| Compound | Space group | Case | Method | Result | expt. |
|---|---|---|---|---|---|
| KNaLiVSe4 | I-4 | - | HSEsol | calculated minimum direct band gap 1.857 eV | - |
| Pb2Hg4Se3S3 | P1 | - | evGW0@r2SCAN | calculated minimum direct band gap 2.136 eV | - |
| ordered Ga0.6Al0.4As0.8Sb0.2 | R3m | - | DFT-r2SCAN | calculated minimum direct band gap 0.233 eV | - |
| K3SbSe3 | R3m | at the lattice parameters of K3SbTe3 | DFT-HSE06 | calculated minimum direct band gap 3.001 eV | - |
| ordered In0.25Ga0.75P0.75As0.25 | R3m | at the lattice parameters of InGa3P3Sb | DFT-r2SCAN | calculated minimum direct band gap 0.847 eV | - |
| ordered In0.2Ga0.8P | R3m | uniaxial strain ∥ [0001]: +2%, transverse dimensions constant | optB88-vdW | calculated minimum direct band gap 0.814 eV | - |
| Sc2ZnO4 | R3m | - | DFT-HSE06 | calculated minimum direct band gap 4.663 eV | - |
| NaAlAsH | P63mc | - | GW (G₀W₀@HSE06) | calculated minimum direct band gap 4.106 eV | - |
| BiNbO4 | C2/c | -2% biaxial strain in the (001) plane | LC-ωPBE | calculated minimum direct band gap 8.893 eV; energy difference ΔE with respect to the unstrained lattice 7.696 meV atom⁻¹; mean biaxial stress (tension positive) -4.979 GPa | unstrained BiNbO4 (P-1): band gap 3.36 eV (powder, diffuse reflectance) |
| Ba2F2ClBr | P4mm | - | HLE16 | calculated minimum direct band gap 6.518 eV | - |
| HfSnO4 | C2/m | - | HISS | calculated minimum direct band gap 5.861 eV | - |
| CsAg2I3 | Immm | - | DFT-HSE06 | calculated minimum direct band gap 3.158 eV | - |
| Ba2LuAsO6 | Fm-3m | - | DFT-HSE06 | calculated minimum direct band gap 4.954 eV | - |
| AlNbO4 (aluminium niobate) | F-43m | - | DFT-r2SCAN | calculated minimum direct band gap 5.674 eV | - |
| ordered CuGaSe1.5S0.5 | C2 | at 4 GPa | evGW0@r2SCAN | calculated minimum direct band gap 1.399 eV | CuGaSe1.5S0.5 (alloy, I-42d) at ambient pressure: optical gap 1.67 eV (absorption) |
| LaTeBr | P4/nmm | on the lattice of LaTeCl | LC-ωPBE | calculated minimum direct band gap 5.258 eV | - |
| NaF2 | C2/m | - | PBEsol+D3 | calculated minimum direct band gap 1.183 eV | - |
| Be2ZnCdS4 | Pc | - | WC | calculated minimum direct band gap 2.809 eV | - |
| BeHgMg2Se4 | R3m | - | sX-LDA | calculated minimum direct band gap 1.437 eV | - |
| Cs2CdTe2 | Ibam | on the lattice of Fr2CdTe2 | TASK | calculated minimum direct band gap 3.414 eV | - |
| ilmenite-type LN | R-3 | under biaxial strain of +2% in the (11-20) plane, other dimensions fixed | DFT-PBEsol | calculated minimum direct band gap 3.928 eV | unstrained LiNbO3 (R3c): smallest direct gap 4.3 eV (single crystal, 298 K, direct transition) |
| B3PAsSb | Cm | uniaxial strain ε = -0.8% along [100] | DFT-HSE06 | calculated minimum direct band gap 1.732 eV | - |
| Pb4SnSe5 | R-3m | - | LAK | calculated minimum direct band gap 0.723 eV | - |
| ordered Mg0.4Zn0.6S0.6Te0.4 | R3m | uniaxial strain ε = +1% along [1-100] | AM05 | calculated minimum direct band gap 0.713 eV | - |